First-principles data

* Bi3S3O2 (space group I4/mmm, no. 139), +3% uniaxial strain along [100], other dimensions held: HSE06+D3(BJ) calculated band gap 0.59 eV
* CdInSbS (space group Cm, no. 8): HISS+SOC calculated band gap 0.36 eV
* Cd3Zn3S2Se4 (space group Cm): DFT-PBEsol CBM effective mass 0.09 m₀
* WHfVO6 (space group P2, no. 3): DFT-PBEsol mass density 4.365 g/cc, mean nearest-neighbor separation 1.830 Å, unit-cell parameter a 5.578 Å, unit cell dimension b 6.791 Å, lattice parameter c 5.656 Å, conventional-cell β 115.3 deg
* AuNiAgIn (space group F222): RPA@r2SCAN (remark: doubtful: it includes the strain energy of another functional's geometry) excess enthalpy over a mechanical mixture of I-4m2 AuAg2In and I-4m2 AuNi2In 54.12 meV/atom
* LaZn2InGe (space group Imm2, no. 44): PET-MAD-S 1.6 (machine-learned potential) lowest zone-center optical phonon frequency (negative if imaginary) 49.96 cm^-1
* BaGa2SiN4 (space group I-42m, no. 121): DFT-r2SCAN lowest zone-center optical phonon frequency (negative if imaginary) 155.4 cm^-1, orientation-averaged phonon thermal conductivity at 300 K 7.571 W/m·K, κ_ph(300 K) perpendicular to the c axis 8.291 W/m·K, c-axis component of the lattice thermal conductivity tensor at 300 K 6.133 W/m·K, mean κ_lat of the monoisotopic crystal at T = 300 K 7.627 W/m·K
* ordered In0.5Ga0.5Br3 (space group C2, no. 5): mTASK calculated band gap 3.89 eV
* Cu2MnSiS3Te (space group Cm, no. 8): PET-OMat-S (machine-learned potential) (remark: not the ground state) ΔE_f -0.39 eV per atom
* Hf6Al3C2N (space group C2/m, no. 12): PET-OMat-S (machine-learned potential) G_H 82.62 GPa, Young's modulus (Voigt–Reuss–Hill average) 205.8 GPa, frequency of the highest optical mode at Γ in the computed cell 628.9 cm^-1, excess enthalpy over a mechanical mixture of R-3m Hf2AlN and R-3m Hf2AlC -15.45 meV/atom, ν_VRH 0.245, longitudinal wave speed c_L in a polycrystal 4.941 km/s
* TeSbI (space group P3m1): DFT (LDA) ΔE_f -0.42 eV per atom; vs lab value: TeSbI (C2/m): formation enthalpy = -55.9 kJ/mol (at 298 K, by electromotive force measurements)
* Ru2NiAl3 (space group P4/mmm): DFT-r2SCAN phonon contribution to the basal-plane electrical resistivity at 300 K 8.529 μΩ-cm, phonon-limited resistivity along the c axis at 300 K 13.92 μΩ-cm, electron-phonon coupling constant λ 0.257, electron mean free path at 300 K 11.84 nm
* SrAuSi (space group P6_3/mmc, no. 194): DFT (LDA) electronic DOS in a window of about ±0.2 eV centered on the Fermi energy 0.684 states/eV per atom
* VW2Mo5 (space group I4/mmm, no. 139): DFT-HSE06 calculated band gap 0.00 eV
* Sc4Se3STe2 (space group C2, no. 5): HISS CBM effective mass 0.56 m₀
* WNi3MgZn (space group I4/mmm, no. 139): MACE-MPA-0 (machine-learned potential) cell volume per atom 13.1 A^3/atom
* V2Ru (space group I4/mmm, no. 139): PET-OMAD-S (machine-learned potential) cell volume per atom 13.0 A^3/atom
* L10 CoFe: DFT-HSE06 magnetic moment per atom 0.91 μ_B/atom; vs lab value: CoFe (Pm-3m): saturation moment per atom = 2.5 μB (0 K)
* NbTiC (space group P4/nmm, no. 129): DFT-PBEsol (remark: doubtful) ħω_p,c 1.531 eV, (ρλ)_c 79.51 10⁻¹⁶ Ω m²
* ScZnAlO4 (space group R3m), -1.2% uniaxial strain along [0001]: DFT-HSE06 calculated band gap 5.13 eV
* ordered MgZr0.5Ti0.5 (space group P4mm, no. 99): PET-OMAD-S (machine-learned potential) ΔE_f 0.03 eV per atom
* LuAlNb2O8 (space group Cm): DFT-PBEsol elastic Debye temperature θ_D 425.0 K
* Os2S5 (space group C2/m, no. 12): MACE-MPA-0 (machine-learned potential) B_0 54 GPa
* ScAgSe2 (space group P2/m): LAK calculated band gap 1.50 eV